First-principles data

[GGA-PBEsol] Zn2Pt3 in R-3m: density of electronic states g(E) within roughly 0.2 eV on either side of the Fermi level = 0.753 states/eV per atom
[SOGGA] Zr4FeN2 in Cmcm, No. 63, no spin: density of electronic states g(E) within roughly 0.4 eV on either side of the Fermi level = 0.553 states/eV per atom
[GGA-PBEsol] AgTlMnTe2 in F222, No. 22: lattice parameter a = 6.003 Å, b-axis length = 6.006 Å, c = 14.79 Å, crystallographic density Dx = 7.754 g/cm3, average nearest-neighbour interatomic distance = 2.919 Å
[GGA-PBEsol] RuSn2 in I4/mcm: cell volume per atom = 19.2 Å³ per atom [measured: volume 19.37 Å³/atom (diffraction)]